First-principles data

## CdI2-type PdTe2, -1.5% (10-10) biaxial strain
PET-OMat-S (machine-learned potential) results
volume: 24.9 Å³/atom
observed: unstrained PdTe2 (P-3m1): volume 23.90 Å³/atom (113 K, diffraction)

## VAu3 in Pm-3m, on the lattice of VRh3
r²SCAN results
mean distance to the nearest neighbour: 2.668 Å
mean distance from the Au site to its 12 nearest neighbours: 2.668 Å

## Pb2SeTe3Zn2 in P-4m2, constrained to the Cd2Zn2SeTe3 lattice
AK13 results
theoretical band gap: 1.04 eV

## GaIn7S4Se4 in P3m1
CAM-B3LYP results
theoretical band gap: 3.77 eV

## C6H4BrNO2 in P1, under 2 GPa
DD-r2SCANH results
theoretical smallest direct gap: 5.609 eV

## Al5As4P in I-4
HSE results
theoretical band gap: 2.14 eV

## AgCoCuNi in Pmm2, [001] axis strained uniaxially by -1%
GGA-PBEsol results
longest distance from Cu to its first shell of neighbours: 2.594 Å
mean transverse strain: 0.362 %

## Bi3Ga4Sb in R3m
optB88-vdW results
remark: doubtful: it includes the strain energy of another functional's geometry
energy of formation: -0.02 eV/atom

## TaMoSSe3 in P-3m1, at 8 GPa
HISS results
theoretical band gap: 0.00 eV

## Ca2GeSe4 in P21/m
r²SCAN results
hole mass (harmonic mean over directions): 0.512 m_e

## Cu4Ni in I4/mmm
LDA results
volume: 10.7 Å³/atom

## MoO3-II in P21/m
r2SCAN+rVV10 results
median energy of the optical transitions: 5.894 eV

## Ge2P2Sr in R-3m, [0001] axis strained uniaxially by +1.5%
r2SCAN+rVV10 results
mean transverse strain: -0.260 %

## Sc2P2Se3Te3 in Pm, at 4 GPa
SCAN results
theoretical smallest direct gap: 0.258 eV

## HfSe3TaTe in P3m1
r2SCAN+rVV10 results
elastic constant C33: 41.09 GPa
elastic constant C44: 13.25 GPa
Poisson's ratio (Hill average): 0.214

## AlCo2Si in Fm-3m, ferromagnetic
HSE results
theoretical band gap: 0.00 eV